DFT results

Formula  Space group  Theory  Volume per atom [Å³ per atom]  observed
C1 Si9  R3m, no. 160  PBE  18.5  -
CsCl-type CoFe  -  MACE-MPA-0 (machine-learned potential)  11.7  volume 11.66 Å³/atom (diffraction)